rhombohedral Sb$_{2}$Se$_{2}$Te (#166), -2% uniaxial strain along [11-20]; r²SCAN+D3(BJ); volume 28.6 Å³ per atom; vs experiment: unstrained Sb2Se2Te (R3m): volume 28.79 Å³/atom (diffraction)